Relaxed structures from a DFT study of interstitial Al in MoO3 (Pnma)

They can include metastable forms and reference structures, such as a clean host or a free molecule. Learned potentials proposed many of the starting structures, and made any amorphous part.

A periodic cell (AlMo32O96, charge +1), relaxed in r2SCAN+rVV10 with forces of up to 0.17 eV/Å left:
129
Lattice="0 7.3568 -7.8071 0 -7.3568 -7.8071 -13.7642 0 0" pbc="T T T"
Mo -5.456 0.933 -13.923
O -1.072 -0.894 -13.69
O -7.827 0.931 -13.652
O -3.798 0.947 -13.745
Al -13.01 -0.899 -13.602
O -5.99 -0.906 -13.621
O -10.035 -0.905 -13.535
O -12.514 0.803 -13.547
Mo -8.367 -0.905 -13.362
Mo -1.474 2.769 -11.982
O -12.862 -0.929 -11.755
O -3.124 2.773 -11.813
O -5.668 -2.75 -11.748
O -0.94 -2.728 -11.696
O -3.14 -0.899 -11.726
O -5.67 0.938 -11.749
O -0.946 0.928 -11.686
O -10.635 -2.819 -11.585
O -8.136 -0.909 -11.642
O -10.573 1.023 -11.559
O -12.804 2.797 -11.647
O -8.108 2.78 -11.632
Mo -12.226 1.031 -11.547
Mo -12.286 -2.829 -11.429
Mo -1.51 -0.894 -11.42
Mo -5.443 -2.745 -10.024
Mo -5.446 0.932 -10.024
Mo -5.45 4.613 -10.019
O -1.232 -4.567 -9.811
O -7.793 -2.744 -9.751
O -3.784 -2.735 -9.847
O -7.802 0.93 -9.757
O -3.787 0.921 -9.848
O -1.221 2.765 -9.806
O -3.791 4.625 -9.828
O -5.975 -4.584 -9.72
O -12.524 -2.76 -9.681
O -5.981 -0.906 -9.731
O -1.319 -0.907 -9.693
O -12.533 0.887 -9.724
O -5.977 2.772 -9.721
O -7.802 4.616 -9.744
O -12.509 4.657 -9.677
O -9.988 -4.569 -9.645
O -9.99 -0.925 -9.643
O -9.984 2.773 -9.643
Mo -8.332 -4.58 -9.454
Mo -8.332 -0.908 -9.453
Mo -8.327 2.771 -9.455
Mo -1.483 -4.57 -8.086
Mo -1.487 2.756 -8.084
Mo -12.269 -6.343 -7.971
O -3.135 -4.571 -7.92
O -3.14 2.748 -7.936
O -5.674 -6.429 -7.842
O -0.958 -6.43 -7.839
O -10.623 -6.322 -7.778
O -5.655 -2.742 -7.846
O -0.938 -2.738 -7.775
Mo -12.265 0.897 -7.782
O -10.614 0.911 -7.764
O -5.658 0.931 -7.845
O -0.939 0.924 -7.79
O -12.82 2.755 -7.8
Mo -12.223 4.522 -7.839
O -10.573 4.501 -7.766
O -5.677 4.618 -7.843
O -0.979 4.627 -7.838
O -12.871 -4.579 -7.733
O -8.123 -4.581 -7.727
O -10.643 -2.738 -7.691
O -12.862 -0.931 -7.742
O -8.116 -0.904 -7.729
O -3.133 -0.908 -7.714
O -8.114 2.764 -7.729
Mo -1.533 6.449 -7.719
O -12.809 6.479 -7.656
O -8.127 6.457 -7.722
O -3.182 6.456 -7.728
Mo -12.292 -2.729 -7.55
Mo -1.484 -0.905 -7.525
Mo -5.449 -2.749 -6.119
Mo -5.449 0.937 -6.118
Mo -5.456 4.613 -6.117
O -1.233 -4.592 -5.902
O -3.792 -2.765 -5.925
O -3.792 0.953 -5.926
O -1.238 2.793 -5.922
O -7.825 4.617 -5.853
O -3.796 4.601 -5.945
O -12.538 4.748 -5.851
O -5.993 -4.586 -5.826
O -7.797 -2.741 -5.849
O -5.973 -0.906 -5.818
O -1.244 -0.905 -5.778
O -12.498 0.914 -5.847
O -7.796 0.931 -5.844
O -5.991 2.776 -5.825
O -9.999 -4.558 -5.718
O -12.503 -2.729 -5.741
O -9.987 -0.906 -5.736
O -9.996 2.751 -5.735
Mo -8.34 2.771 -5.552
Mo -8.341 -4.579 -5.548
Mo -8.33 -0.905 -5.545
Mo -1.476 2.793 -4.191
Mo -12.28 0.915 -4.023
O -3.126 2.788 -4.013
O -5.663 -2.747 -3.936
O -0.94 -2.735 -3.877
O -3.124 -0.907 -3.869
O -10.634 0.925 -3.866
O -5.663 0.937 -3.938
O -0.947 0.937 -3.904
O -12.865 2.77 -3.916
Mo -12.252 -2.704 -3.785
O -10.601 -2.705 -3.793
O -12.86 -0.88 -3.842
O -8.121 -0.907 -3.818
O -8.116 2.774 -3.827
Mo -1.479 -0.9 -3.686
Mo -5.448 0.934 -2.213
O -3.788 0.924 -2.026
O -5.984 -0.904 -1.918
O -1.264 -0.889 -1.891
O -7.803 0.935 -1.943
O -12.498 0.95 -1.919
O -9.999 -0.895 -1.816
Mo -8.34 -0.902 -1.643

A periodic cell (AlMo64O192, charge +1), relaxed in r2SCAN+rVV10 with forces of up to 0.19 eV/Å left:
257
Lattice="0 0 -15.6142 13.7642 0 -7.8071 0 -14.7136 -7.8071" pbc="T T T"
Mo 12.304 -11.959 -27.637
O 10.651 -11.953 -27.469
O 8.115 -13.794 -27.387
O 12.84 -13.808 -27.337
O 12.839 -10.125 -27.339
Mo 8.327 -13.793 -25.66
Mo 8.339 -10.114 -25.676
O 9.984 -13.806 -25.479
O 12.551 -11.971 -25.468
O 9.996 -10.127 -25.508
O 12.53 -8.284 -25.452
O 5.973 -13.791 -25.374
O 7.8 -11.954 -25.366
Mo 12.323 -11.965 -23.74
Mo 12.303 -8.288 -23.725
Mo 12.292 -4.615 -23.715
O 10.668 -11.978 -23.567
O 10.647 -8.287 -23.567
O 10.635 -4.614 -23.574
O 8.109 -13.796 -23.483
Mo 1.534 -13.699 -23.541
O 8.112 -10.12 -23.497
O 8.118 -6.434 -23.497
O 12.813 -2.742 -23.476
O 12.868 -13.814 -23.446
O 3.185 -13.69 -23.395
O 12.832 -10.132 -23.423
O 12.83 -6.443 -23.413
O 5.655 -11.948 -23.348
Mo 8.314 -13.792 -21.755
Mo 8.333 -10.119 -21.772
Mo 8.341 -6.439 -21.772
Mo 8.332 -2.761 -21.756
O 9.969 -13.785 -21.561
O 9.99 -10.141 -21.606
O 12.531 -8.288 -21.55
O 9.999 -6.432 -21.606
O 12.524 -4.564 -21.565
O 9.99 -2.766 -21.579
O 5.952 -13.793 -21.472
O 7.781 -11.955 -21.461
O 12.546 -11.986 -21.545
O 5.975 -10.108 -21.471
O 7.814 -8.277 -21.466
O 5.987 -6.435 -21.473
O 7.804 -4.598 -21.462
O 12.714 -0.916 -21.532
O 1.257 -13.935 -21.42
O 1.224 -10.059 -21.385
O 3.778 -11.92 -21.344
O 3.788 -8.251 -21.324
Mo 5.435 -11.942 -21.168
Mo 5.445 -8.269 -21.161
Mo 12.325 -11.952 -19.819
Mo 12.303 -8.272 -19.827
Mo 12.305 -4.587 -19.833
O 10.646 -8.276 -19.67
O 10.652 -4.582 -19.655
O 8.102 -13.796 -19.577
O 10.671 -11.971 -19.639
O 0.947 -11.924 -19.563
O 8.113 -10.12 -19.593
O 8.12 -6.433 -19.593
O 8.12 -2.755 -19.579
O 10.643 -0.922 -19.555
O 12.872 -13.817 -19.528
O 12.829 -10.119 -19.517
O 0.887 -8.255 -19.502
O 12.83 -6.423 -19.537
O 12.855 -2.743 -19.532
O 3.181 -13.696 -19.398
O 5.655 -11.948 -19.442
O 3.117 -10.059 -19.379
O 5.671 -8.273 -19.436
O 3.101 -6.428 -19.363
O 5.679 -4.598 -19.444
Mo 1.524 -13.693 -19.333
Mo 12.276 -0.915 -19.258
Mo 1.46 -10.059 -19.224
Mo 1.446 -6.413 -19.193
Mo 8.321 -13.793 -17.852
Mo 8.341 -10.114 -17.869
Mo 8.343 -6.436 -17.868
Mo 8.329 -2.756 -17.851
O 9.98 -13.816 -17.671
O 9.998 -10.116 -17.707
O 10.001 -6.43 -17.703
O 12.547 -4.577 -17.658
O 9.986 -2.74 -17.664
O 1.247 -13.81 -17.571
O 5.965 -13.791 -17.57
O 7.803 -11.955 -17.557
O 12.55 -11.962 -17.634
O 5.988 -10.112 -17.567
O 7.816 -8.275 -17.562
O 12.522 -8.265 -17.647
O 5.994 -6.44 -17.567
O 7.805 -4.595 -17.557
O 5.973 -2.758 -17.567
O 7.784 -0.918 -17.553
O 1.228 -10.115 -17.5
O 1.227 -6.447 -17.453
O 3.798 -4.635 -17.46
O 1.279 -2.761 -17.485
O 3.783 -0.915 -17.45
O 12.46 -0.924 -17.53
O 3.787 -11.92 -17.424
O 3.794 -8.275 -17.42
Mo 5.445 -11.945 -17.264
Mo 5.451 -8.276 -17.256
Mo 5.454 -4.607 -17.268
Mo 5.442 -0.918 -17.27
Mo 12.3 -11.939 -15.91
Mo 12.304 -8.264 -15.921
Mo 12.322 -4.586 -15.93
O 10.645 -11.947 -15.762
O 10.668 -4.577 -15.754
O 8.116 -13.796 -15.675
O 12.83 -13.804 -15.666
O 8.119 -10.115 -15.69
O 10.648 -8.268 -15.748
O 8.118 -6.43 -15.689
Mo 1.551 -2.857 -15.68
O 8.108 -2.753 -15.675
O 3.149 -13.799 -15.56
O 0.911 -11.954 -15.63
O 12.836 -10.107 -15.61
O 0.892 -8.304 -15.619
O 12.833 -6.419 -15.614
O 0.94 -4.631 -15.555
O 3.204 -2.869 -15.591
O 12.863 -2.739 -15.629
Mo 1.496 -13.802 -15.484
O 5.675 -11.954 -15.539
O 3.105 -10.127 -15.462
O 5.674 -8.277 -15.531
O 3.118 -6.49 -15.454
O 5.658 -4.603 -15.54
O 0.987 -0.907 -15.494
O 5.649 -0.918 -15.542
O 10.65 -0.913 -15.547
Mo 12.3 -0.917 -15.365
Mo 1.448 -10.141 -15.303
Mo 1.462 -6.495 -15.301
Mo 8.342 -10.11 -13.965
Mo 8.335 -6.431 -13.963
Mo 8.332 -13.789 -13.948
Mo 8.315 -2.757 -13.947
O 9.989 -13.783 -13.767
O 12.533 -11.98 -13.752
O 9.999 -10.117 -13.801
O 9.992 -6.415 -13.792
O 9.97 -2.761 -13.756
O 5.986 -13.794 -13.665
O 7.804 -11.951 -13.655
O 5.986 -10.114 -13.665
O 7.815 -8.273 -13.659
O 12.531 -8.264 -13.741
O 5.976 -6.441 -13.662
O 7.784 -4.594 -13.653
O 12.549 -4.567 -13.73
O 5.954 -2.757 -13.664
O 1.247 -2.617 -13.67
O 1.296 -13.771 -13.634
O 1.219 -10.125 -13.572
O 1.22 -6.492 -13.574
Al 0.762 -0.916 -13.636
O 3.752 -0.92 -13.555
O 7.771 -0.918 -13.646
O 12.55 -0.915 -13.62
O 3.796 -11.955 -13.54
O 3.789 -8.294 -13.511
O 3.779 -4.626 -13.536
Mo 5.453 -11.95 -13.364
Mo 5.446 -8.28 -13.352
Mo 5.435 -4.606 -13.36
Mo 5.418 -0.918 -13.372
Mo 12.307 -8.278 -12.017
Mo 12.325 -4.598 -12.006
O 8.119 -10.115 -11.787
O 10.651 -8.283 -11.848
O 8.11 -6.431 -11.786
O 0.927 -4.62 -11.762
O 10.67 -4.58 -11.832
O 8.104 -2.754 -11.77
O 0.929 -0.931 -11.788
Mo 1.52 -13.795 -11.736
O 3.17 -13.786 -11.654
O 0.905 -11.94 -11.678
O 0.884 -8.288 -11.69
O 12.829 -6.43 -11.703
O 12.865 -2.727 -11.713
O 10.662 -0.915 -11.713
O 5.673 -11.952 -11.639
O 3.098 -10.123 -11.562
O 5.675 -8.277 -11.627
O 3.109 -6.476 -11.565
O 5.654 -4.6 -11.633
O 3.152 -2.838 -11.602
O 5.635 -0.919 -11.649
Mo 1.497 -2.852 -11.475
Mo 12.306 -0.916 -11.518
Mo 1.443 -10.133 -11.391
Mo 1.451 -6.482 -11.414
Mo 8.338 -6.437 -10.062
Mo 8.321 -2.757 -10.044
O 9.996 -6.435 -9.902
O 9.979 -2.733 -9.86
O 5.987 -10.11 -9.762
O 7.813 -8.275 -9.755
O 5.98 -6.436 -9.759
O 12.549 -4.587 -9.824
O 5.973 -2.759 -9.762
O 1.293 -13.773 -9.702
O 3.794 -11.921 -9.652
O 1.222 -10.108 -9.65
O 1.215 -6.423 -9.689
O 7.801 -4.596 -9.749
O 1.253 -2.761 -9.735
O 3.78 -0.93 -9.655
O 7.775 -0.918 -9.747
O 12.517 -0.909 -9.725
O 3.789 -8.273 -9.615
O 3.785 -4.611 -9.618
Mo 5.449 -11.944 -9.461
Mo 5.446 -8.274 -9.451
Mo 5.443 -4.602 -9.455
Mo 5.438 -0.919 -9.464
O 8.113 -2.753 -7.868
O 0.887 -8.246 -7.805
O 0.897 -4.594 -7.807
O 10.604 -0.915 -7.759
Mo 12.254 -0.921 -7.752
O 0.93 -11.924 -7.744
O 3.111 -10.066 -7.659
O 5.67 -8.274 -7.726
O 3.098 -6.422 -7.662
O 5.669 -4.596 -7.73
O 3.139 -2.763 -7.712
O 0.958 -0.928 -7.737
O 5.652 -0.919 -7.739
Mo 1.486 -2.758 -7.597
Mo 1.455 -10.061 -7.502
Mo 1.441 -6.415 -7.492
O 5.983 -2.757 -5.857
O 1.224 -6.421 -5.76
O 1.284 -2.782 -5.781
O 7.798 -0.918 -5.842
O 3.794 -4.598 -5.721
O 3.795 -0.917 -5.747
Mo 5.452 -4.6 -5.554
Mo 5.453 -0.918 -5.559
O 1.003 -0.913 -3.855
O 0.904 -4.605 -3.849
O 3.171 -2.756 -3.821
Mo 1.519 -2.745 -3.843
O 5.659 -0.918 -3.832

A periodic cell (AlMo32O96, charge +1), relaxed in r2SCAN+rVV10 with forces of up to 0.18 eV/Å left:
129
Lattice="0 7.3568 -7.8071 0 -7.3568 -7.8071 -13.7642 0 0" pbc="T T T"
Mo -5.427 0.923 -13.951
O -3.773 0.954 -13.764
O -1.256 -0.917 -13.747
O -7.772 0.916 -13.661
O -5.93 -0.924 -13.65
O -12.565 0.923 -13.64
O -9.957 -0.935 -13.541
Mo -8.303 -0.928 -13.36
Mo -1.511 2.65 -12
O -3.17 2.634 -11.882
O -5.656 -2.766 -11.788
O -0.936 -2.765 -11.8
Mo -1.514 -0.959 -11.817
O -3.168 -0.944 -11.84
O -5.644 0.924 -11.765
O -0.93 0.899 -11.77
O -12.907 2.772 -11.756
O -12.834 -0.921 -11.744
O -10.637 -2.761 -11.614
O -8.086 -0.918 -11.632
O -10.671 0.954 -11.613
O -8.052 2.764 -11.631
Mo -12.292 -2.762 -11.462
Mo -12.327 0.92 -11.46
Mo -5.427 -2.763 -10.065
Mo -5.395 0.9 -10.046
Mo -5.3 4.594 -10.006
O -1.282 -4.57 -9.863
O -3.769 -2.762 -9.902
O -1.278 -0.954 -9.875
O -3.739 0.844 -9.892
O -7.793 -2.763 -9.751
O -5.957 -0.93 -9.756
O -7.748 0.934 -9.751
O -1.368 2.838 -9.791
O -7.63 4.594 -9.769
O -3.549 4.595 -9.842
Al -1.65 4.594 -9.81
O -5.956 -4.596 -9.749
O -12.527 -2.761 -9.734
O -12.559 0.934 -9.733
O -5.832 2.778 -9.728
O -12.705 4.598 -9.741
O -9.963 -4.633 -9.63
O -9.964 -0.895 -9.63
O -9.911 2.816 -9.621
Mo -8.308 -4.611 -9.456
Mo -8.309 -0.915 -9.457
Mo -8.257 2.771 -9.456
Mo -1.488 -0.961 -8.06
Mo -1.494 -4.561 -8.034
O -1.188 4.591 -7.982
O -5.635 -6.43 -7.872
O -0.942 -6.391 -7.877
O -12.832 -4.601 -7.851
O -3.147 -4.555 -7.923
O -5.629 -2.759 -7.887
O -0.886 -2.759 -7.885
O -3.14 -0.97 -7.933
O -5.634 0.896 -7.872
O -0.936 0.867 -7.883
O -5.565 4.596 -7.875
O -12.83 -0.923 -7.849
O -3.223 2.582 -7.804
O -12.908 2.766 -7.835
O -12.912 6.424 -7.83
O -3.224 6.601 -7.795
Mo -1.565 6.558 -7.757
O -10.666 -6.486 -7.705
O -8.09 -4.606 -7.729
O -10.649 -2.766 -7.69
O -8.089 -0.92 -7.73
O -10.662 0.957 -7.707
Mo -1.564 2.63 -7.743
O -8.039 2.773 -7.729
O -10.694 4.593 -7.733
O -8.037 6.414 -7.729
Mo -12.322 -6.454 -7.56
Mo -12.319 0.926 -7.561
Mo -12.344 4.593 -7.565
Mo -12.304 -2.764 -7.548
Mo -5.427 -2.762 -6.169
Mo -5.425 0.907 -6.144
Mo -5.396 4.593 -6.135
O -3.771 -2.761 -5.961
O -1.252 -0.951 -5.953
O -3.772 0.878 -5.958
O -1.254 -4.569 -5.947
O -7.773 0.914 -5.854
O -1.267 2.743 -5.938
O -7.758 4.594 -5.852
O -3.742 4.591 -5.948
O -5.955 -4.589 -5.835
O -12.56 -2.764 -5.81
O -7.752 -2.763 -5.848
O -5.955 -0.936 -5.828
O -12.563 0.915 -5.834
O -5.931 2.753 -5.849
O -12.567 4.592 -5.835
O -9.96 -4.583 -5.705
O -9.96 -0.945 -5.704
O -9.958 2.763 -5.734
Mo -8.303 2.758 -5.553
Mo -8.302 -4.602 -5.548
Mo -8.302 -0.924 -5.547
Mo -1.504 -0.822 -4.208
O -3.163 -0.804 -4.074
O -12.911 -0.941 -3.954
O -5.642 0.914 -3.957
O -0.927 0.93 -3.957
O -3.168 2.772 -4.023
Mo -1.516 2.788 -3.979
O -5.513 -2.766 -3.897
O -12.833 2.751 -3.931
O -1.119 -2.76 -3.789
O -8.053 -0.933 -3.823
O -10.671 0.871 -3.803
O -8.085 2.749 -3.826
Mo -12.341 -2.763 -3.664
O -10.685 -2.762 -3.72
Mo -12.327 0.909 -3.651
Mo -5.394 0.933 -2.237
O -3.739 0.985 -2.081
O -1.369 -1.007 -1.972
O -5.832 -0.948 -1.929
O -12.562 0.894 -1.925
O -7.746 0.897 -1.943
O -9.911 -0.985 -1.814
Mo -8.257 -0.94 -1.649

A periodic cell (AlMo32O96, charge +1), relaxed in r2SCAN+rVV10 with forces of up to 0.18 eV/Å left:
129
Lattice="0 7.3568 -7.8071 0 -7.3568 -7.8071 -13.7642 0 0" pbc="T T T"
Mo -5.441 0.921 -13.905
O -1.148 -0.919 -13.751
O -3.785 0.894 -13.753
O -6.01 -0.929 -13.597
O -12.514 0.925 -13.616
O -7.816 0.955 -13.579
O -10.09 -0.733 -13.492
Mo -8.432 -0.793 -13.442
Mo -1.408 -0.918 -12.03
Mo -1.413 2.769 -12.017
O -3.068 -0.959 -11.886
O -5.671 -2.772 -11.764
O -3.067 2.788 -11.826
O -0.85 -2.755 -11.734
O -12.82 -0.927 -11.746
O -5.689 0.926 -11.731
O -0.89 0.922 -11.718
O -12.809 2.766 -11.727
O -10.638 -2.766 -11.62
O -8.153 -0.963 -11.644
O -10.648 0.906 -11.601
O -8.14 2.784 -11.62
Mo -12.295 -2.757 -11.415
Mo -12.303 0.919 -11.431
Mo -5.424 -2.761 -10.017
Mo -5.437 0.925 -10.005
Mo -5.495 4.592 -9.991
O -3.77 -2.757 -9.871
O -3.781 0.953 -9.872
O -1.198 -4.592 -9.846
O -1.202 -0.916 -9.847
O -10.117 2.61 -9.767
Mo -8.459 2.626 -9.793
O -1.135 2.788 -9.846
O -3.852 4.599 -9.768
O -5.951 -4.6 -9.714
O -12.5 -2.757 -9.697
O -7.781 -2.784 -9.701
O -10.063 -0.975 -9.684
Mo -8.41 -0.973 -9.661
O -5.953 -0.926 -9.737
O -12.522 0.908 -9.705
O -7.858 0.866 -9.723
O -6.036 2.76 -9.724
O -12.422 4.605 -9.698
O -10.023 -4.562 -9.626
O -8.029 4.62 -9.589
Mo -8.371 -4.568 -9.483
Mo -1.413 -4.605 -8.119
Mo -1.411 -0.905 -8.119
Mo -1.353 2.783 -8.119
Mo -1.356 6.421 -8.117
O -3.007 2.806 -7.957
O -3.069 -4.631 -7.943
O -3.067 -0.878 -7.939
O -3.01 6.393 -7.946
O -5.675 -6.458 -7.825
O -0.845 -6.451 -7.827
O -12.834 -4.587 -7.825
O -5.648 -2.756 -7.842
O -0.903 -2.754 -7.821
O -8.176 -0.956 -7.764
O -12.83 -0.924 -7.826
O -5.68 0.935 -7.841
O -0.841 0.943 -7.827
O -12.684 2.79 -7.843
O -8.234 2.833 -7.802
Al -8.359 4.604 -7.755
O -5.99 4.6 -7.792
O -0.742 4.603 -7.801
O -12.681 6.415 -7.843
O -10.611 -6.351 -7.686
O -8.156 -4.574 -7.68
O -10.645 -2.762 -7.678
O -10.61 0.848 -7.706
O -10.376 4.601 -7.723
O -8.237 6.373 -7.713
Mo -12.117 4.602 -7.572
Mo -12.266 -6.418 -7.529
Mo -12.303 -2.756 -7.512
Mo -12.265 0.91 -7.534
Mo -5.411 -2.755 -6.113
Mo -5.45 0.928 -6.111
Mo -5.488 4.603 -6.074
O -3.836 4.588 -6.117
O -3.756 -2.751 -5.964
O -3.795 0.968 -5.953
O -1.201 -4.602 -5.937
Mo -8.394 -0.946 -5.91
O -1.197 -0.904 -5.939
O -1.157 2.767 -5.944
O -12.363 4.603 -5.875
O -8.018 4.582 -5.935
O -5.949 -4.591 -5.823
O -12.53 -2.754 -5.788
O -7.805 -2.743 -5.791
O -10.044 -0.937 -5.784
O -5.956 -0.914 -5.834
O -12.503 0.925 -5.813
O -7.811 0.903 -5.835
O -6.04 2.769 -5.799
O -10.047 -4.572 -5.728
Mo -8.394 -4.555 -5.721
O -10.059 2.623 -5.704
Mo -8.403 2.652 -5.543
Mo -1.413 -0.919 -4.212
Mo -1.408 2.764 -4.221
O -3.067 2.798 -4.067
O -3.068 -0.935 -4.026
O -5.671 -2.755 -3.917
O -0.863 -2.752 -3.918
O -12.809 -0.914 -3.921
O -8.17 -0.899 -3.851
O -5.688 0.916 -3.925
O -0.886 0.926 -3.909
O -12.823 2.771 -3.941
O -10.617 -2.742 -3.831
O -10.641 0.943 -3.802
O -8.159 2.754 -3.805
Mo -12.27 -2.752 -3.632
Mo -12.296 0.929 -3.624
Mo -5.442 0.907 -2.199
Mo -8.431 -0.801 -2.086
O -3.785 0.875 -2.055
O -1.145 -0.938 -2.038
O -6.046 -0.927 -1.922
O -10.085 -0.767 -1.941
O -12.508 0.94 -1.897
O -7.809 0.957 -1.875

A periodic cell (AlMo32O96, charge +3), relaxed in HSE06 with forces of up to 0.17 eV/Å left:
129
Lattice="0 7.3568 -7.8071 0 -7.3568 -7.8071 -13.7642 0 0" pbc="T T T"
Mo -5.414 0.88 -13.981
O -1.245 -0.912 -13.751
O -3.78 0.919 -13.79
O -5.942 -0.935 -13.66
O -9.896 -0.83 -13.568
O -12.638 0.913 -13.609
O -7.691 0.934 -13.628
Mo -8.266 -0.917 -13.344
Mo -1.445 -0.922 -12.038
Mo -1.455 2.759 -12.022
O -5.617 -2.765 -11.776
O -3.082 -0.919 -11.849
O -5.634 0.943 -11.782
O -3.091 2.759 -11.823
O -0.928 -2.757 -11.727
O -12.9 -0.908 -11.687
O -0.919 0.918 -11.714
O -12.918 2.759 -11.682
O -10.747 -2.751 -11.56
O -8.089 -0.913 -11.637
O -10.78 0.954 -11.61
O -8.097 2.76 -11.588
Mo -12.391 -2.758 -11.391
Mo -12.41 0.922 -11.345
Mo -5.389 -2.733 -10.071
Mo -5.415 0.933 -10.072
Mo -5.415 4.585 -10.072
O -3.752 -2.758 -9.899
O -3.78 0.943 -9.898
O -3.78 4.575 -9.899
O -5.968 -4.598 -9.758
O -1.278 -4.597 -9.823
O -7.718 -2.759 -9.791
O -5.931 -0.91 -9.772
O -1.259 -0.913 -9.818
O -5.98 2.759 -9.753
O -1.228 2.76 -9.819
Mo -8.13 -4.598 -9.718
O -12.621 -2.774 -9.688
O -7.776 0.93 -9.726
O -7.776 4.588 -9.724
O -9.851 -4.598 -9.638
O -9.901 -0.951 -9.586
O -12.55 0.914 -9.634
O -9.901 2.759 -9.596
O -12.551 4.605 -9.634
Mo -8.261 -0.905 -9.437
Mo -8.269 2.759 -9.392
Mo -1.479 -4.598 -8.124
Mo -1.494 -0.876 -8.118
Mo -1.46 2.759 -8.116
Mo -1.495 6.394 -8.118
O -3.132 -0.897 -7.958
O -3.098 2.759 -7.96
O -3.132 6.415 -7.958
O -5.618 -6.447 -7.882
O -8.163 -4.598 -7.857
O -3.118 -4.597 -7.926
O -5.618 -2.749 -7.882
O -5.642 0.928 -7.872
O -5.641 4.59 -7.873
O -0.903 -6.454 -7.813
O -13.042 -4.598 -7.769
O -0.902 -2.741 -7.812
O -12.847 -0.942 -7.801
O -0.922 0.919 -7.808
O -12.853 2.76 -7.773
O -0.923 4.599 -7.807
O -12.849 6.46 -7.801
O -10.854 -6.125 -7.727
Al -9.961 -4.598 -7.722
O -10.854 -3.071 -7.727
O -8.033 -0.958 -7.733
O -8.077 2.758 -7.668
O -8.033 6.477 -7.733
O -10.7 0.931 -7.628
O -10.7 4.588 -7.628
Mo -12.559 -6.46 -7.488
Mo -12.558 -2.735 -7.488
Mo -12.341 0.942 -7.478
Mo -12.342 4.577 -7.478
Mo -5.414 -2.719 -6.174
Mo -5.408 0.938 -6.168
Mo -5.407 4.58 -6.168
O -3.78 -2.757 -5.983
O -3.771 0.939 -6.009
O -3.771 4.578 -6.008
O -9.748 -4.598 -5.893
O -6.014 -4.598 -5.886
O -1.272 -4.598 -5.927
O -5.943 -0.904 -5.853
O -1.245 -0.925 -5.944
O -1.235 2.759 -5.946
O -12.637 -2.751 -5.802
O -7.691 -2.773 -5.822
O -9.896 -1.009 -5.76
O -12.578 0.895 -5.781
O -7.802 0.931 -5.84
O -5.96 2.759 -5.85
O -12.578 4.624 -5.781
O -7.802 4.588 -5.842
O -9.937 2.759 -5.697
Mo -8.3 2.759 -5.619
Mo -8.063 -4.598 -5.463
Mo -8.266 -0.921 -5.537
Mo -1.445 -0.916 -4.231
Mo -1.444 2.759 -4.239
O -3.081 2.759 -4.055
O -5.635 -2.782 -3.975
O -3.082 -0.919 -4.042
O -5.616 0.926 -3.969
O -0.919 -2.756 -3.908
O -12.9 -0.93 -3.88
O -0.928 0.918 -3.919
O -12.893 2.759 -3.915
O -10.78 -2.792 -3.802
O -8.089 -0.927 -3.83
O -10.747 0.913 -3.753
O -8.05 2.76 -3.833
Mo -12.391 0.92 -3.584
Mo -12.41 -2.76 -3.538
Mo -5.388 0.894 -2.264
O -3.752 0.92 -2.091
O -5.931 -0.929 -1.965
O -1.259 -0.926 -2.011
O -7.718 0.92 -1.985
O -12.621 0.936 -1.881
O -9.9 -0.888 -1.778
Mo -8.261 -0.934 -1.63
